barium dicarbide (BaC<sub>2</sub>) in Cmcm by r2SCAN => energy of formation 0.1 eV per atom [measured: BaC2 (I4/mmm): formation enthalpy = -0.256 eV/atom (298 K)]
La2Cu2O5 in P2/c by r²SCAN+U => volume 13 Å³ per atom [measured: La2Cu2O5 (Pbam): volume = 12.44 Å³/atom (10 K, diffraction)]
MnRuGa in I-4m2 by r2SCAN => largest atomic moment 3.60 μB, magnetisation 0.00 T, size of the spin polarisation at Fermi level 0.00 %, lead of parallel spins over the best other order -223 meV per magnetic atom [measured: MnRuGa (C1_b half-Heusler, F-43m): saturation moment per atom = 0.1 μB]
HfMnB<sub>4</sub> in Pbam, double counting: fixed, bands: r2scan, kelvin: 300 by r²SCAN+DMFT at 300 K with a fixed double counting, paramagnetic => paramagnet's gap by DMFT 0.0 eV, mass enhancement by DMFT 1.25, electronic heat capacity coefficient γ by DMFT, per formula unit 4.5 mJ/(mol K²), paramagnet's largest lasting local moment along one axis by DMFT 0.10 μB, largest instantaneous local moment along one axis by DMFT 1.79 μB